{"compound": "Ti3Co3BeSi2", "space_group": "P-62m", "method": "PBE", "volume [Å³ per atom]": 12.5}
{"compound": "CsH3F4", "space_group": "R3c", "method": "r²SCAN", "volume [Å³ per atom]": 14.8}
{"compound": "Ir₇Sn₆", "space_group": "P6̄2m", "method": "PBE", "volume [Å³ per atom]": 19.5}
{"compound": "Ca₂Ni₃F₁₂", "space_group": "R3̄", "method": "PBE+U", "volume [Å³ per atom]": 13.6}
{"compound": "CoTeS₈", "space_group": "P1", "method": "PBE", "volume [Å³ per atom]": 27.9}
{"compound": "ThV2O7", "space_group": "R-3m", "observed": "ThV2O7 (Pna21): volume = 14.23 Å³/atom (293 K, diffraction)", "method": "r2SCAN+U", "volume [Å³ per atom]": 23.0}
{"compound": "3R-WS₂", "observed": "volume = 17.74 Å³/atom (diffraction)", "method": "rev-vdW-DF2", "volume [Å³ per atom]": 18.0}
{"compound": "Ag₆Mo₁₀O₃₃", "space_group": "P1̄", "observed": "volume = 13.71 Å³/atom (diffraction)", "method": "r2SCAN+rVV10", "volume [Å³ per atom]": 13.0}
{"compound": "Cs₂AgBi", "space_group": "P6₃/mmc", "method": "HSEsol", "volume [Å³ per atom]": 41.8}
{"compound": "MnO", "space_group": "Cccm", "observed": "MnO (Fm-3m): volume = 10.99 Å³/atom (diffraction)", "method": "r2SCAN+U", "volume [Å³ per atom]": 12.2}
{"compound": "pyrochlore WO₃", "observed": "WO3 (P21/c): volume = 13.22 Å³/atom (diffraction)", "method": "PBE", "volume [Å³ per atom]": 17.2}
{"compound": "Be₂Os(CN)₆", "space_group": "P3̄1m", "method": "r²SCAN", "volume [Å³ per atom]": 11.6}